rVV10 gives CS2 (P42/mnm) (+0.75% biaxial strain in the (001) plane) a lowest optical phonon frequency at Γ (imaginary shown as negative) of 58.73 1/cm. MACE-MPA-0 (machine-learned potential) predicts that Co$_{2}$NiPd$_{3}$ (P3m1) has a lowest optical phonon frequency at Γ (imaginary shown as negative) of 52.23 1/cm. r²SCAN+D3(BJ) predicts that C$_{24}$H$_{15}$F$_{6}$O$_{8}$PSe$_{8}$ (P-1) has a lowest optical phonon frequency at Γ (imaginary shown as negative) of -920.4 1/cm. MACE-MPA-0 (machine-learned potential) predicts that Sr$_{2}$MgBN$_{3}$ (P4/mmm) has a lowest optical phonon frequency at Γ (imaginary shown as negative) of -219.1 1/cm. PBEsol predicts that vacancy-ordered double perovskite rubidium hexachloroplatinate (+1% (001) biaxial strain) has a lowest optical phonon frequency at Γ (imaginary shown as negative) of 39.62 1/cm, a mean high-frequency relative permittivity of 3.304, a polarization-averaged long-wavelength refractive index of 1.818 and an extraordinary minus ordinary refractive index of 0.001. Experiment gives unstrained Rb2PtCl6 (Fm-3m) a refractive index of 1.817 (powder, at 589 nm, grain immersion in white light). SevenNet-l3i5 (machine-learned potential) predicts that AuPbTeF (P4/nmm) has a lowest optical phonon frequency at Γ (imaginary shown as negative) of -42.00 1/cm. HSEsol predicts that LaMn$_{3}$O$_{4}$ (Pm-3n) has a lowest optical phonon frequency at Γ (imaginary shown as negative) of -167.8 1/cm. SevenNet-0 (machine-learned potential) gives ScZr5 (Cm) a lowest optical phonon frequency at Γ (imaginary shown as negative) of 54.37 1/cm.